DFT (LDA) gives Hf-doped anatase TiO2 (5 Hf replacing Ti per 8 f.u.) (one quasi-random cell, stress-free, space group P2, the ideal anatase cell's axes a ≤ b) (remark: not checked against measurements) a cell parameter a of 3.872 Å, a cell parameter along the b axis of 3.872 Å, a length of lattice vector c of 10.148 Å, a formula-unit volume of 38.03 Å³ and a maximum lattice angle deviation from 90° of 0.2 deg.
r2SCAN+rVV10 gives zinc blende GaN with Zn on 8.33% of the cation sites and O on 8.33% of the anion sites (stress-free, one quasi-random Ga44Zn4N44O4 cell) (remark: not checked against measurements) a unit-cell parameter a of 4.495 Å.
r2SCAN+rVV10 gives AlN (wurtzite), Be content 4.17% and Sn content 4.17% of cation sites (stress-free, one quasi-random Al44Be2Sn2N48 cell) (remark: not checked against measurements) a unit-cell parameter a of 3.110 Å and a unit-cell dimension along the c axis of 4.985 Å.
DFT (r2SCAN) gives orthorhombic Pca2_1 ZrO2 with La and Ge on 6.25% and 3.12% of the cation sites and compensating V_O on 1.56% of the O sites (stress-free, one quasi-random Zr29La2GeO63 cell) (remark: not checked against measurements) a unit-cell parameter a of 5.300 Å, a unit-cell edge b of 5.116 Å and a unit-cell dimension along the c axis of 5.146 Å.
hybrid DFT (HSE06) predicts that Gd- and Nb-codoped o-ZrO2 (Pca2₁), Gd at 6.25% and Nb at 6.25% of the cation sublattice (stress-free, one quasi-random Zr28Gd2Nb2O64 cell) (remark: not checked against measurements) has a unit-cell parameter a of 5.282 Å, a unit-cell edge b of 5.073 Å and a unit-cell dimension along the c axis of 5.099 Å.
hybrid DFT (HSE06) gives GaN (wurtzite), Li content 12.5% and Ti content 25% of cation sites (stress-free, one quasi-random Ga30Ti12Li6N48 cell) (remark: not checked against measurements) a unit-cell parameter a of 3.235 Å and a unit-cell dimension along the c axis of 5.102 Å.
DFT (r2SCAN) predicts that C49 titanium disilicide in Cmcm (axes a < c < b) has an a-axis lattice constant of 3.527 Å, a unit-cell edge length b of 13.514 Å and a length of lattice vector c of 3.565 Å. Experimentally, TiSi2 (Cmcm) has a = 3.55, b = 13.49, c = 3.55 Å (film, X-ray diffraction, on the paper's own axes).
hybrid DFT (HSE06) gives polar orthorhombic (Pca21) Hf0.5Zr0.5O2 with V on 6.25% of the cation sites and N on 3.12% of the anion sites (stress-free, one quasi-random Hf15Zr15V2O62N2 cell) (remark: not checked against measurements) a unit-cell parameter a of 5.280 Å, a unit-cell edge b of 5.026 Å and a unit-cell dimension along the c axis of 5.066 Å.
DFT (LDA) predicts that Lu- and Nb-codoped o-ZrO2 (Pca2₁), Lu at 12.5% and Nb at 12.5% of the cation sublattice (stress-free, one quasi-random Zr24Lu4Nb4O64 cell) (remark: not checked against measurements) has a unit-cell parameter a of 5.211 Å, a unit-cell edge b of 5.012 Å and a unit-cell dimension along the c axis of 5.032 Å.
DFT (r2SCAN) gives Lu2Ni3Si5 in Ibam (axes c < a < b) an a-axis lattice constant of 9.514 Å, a unit-cell edge length b of 10.860 Å and a length of lattice vector c of 5.557 Å. Experiment gives it a = 9.604, b = 11.014, c = 5.512 Å (powder, X-ray diffraction, on the paper's own axes).
r2SCAN+rVV10 gives zinc blende GaN doped with 8.33% Sb on the cation sites (stress-free, one quasi-random Ga44Sb4N48 cell) (remark: not checked against measurements) a unit-cell parameter a of 4.543 Å.
DFT (LDA) gives Mg/Zr co-doped rocksalt AlN with 8.33% Mg and 8.33% Zr on the cation sites (stress-free, one quasi-random Al40Mg4Zr4N48 cell) (remark: not checked against measurements) a unit-cell parameter a of 4.097 Å.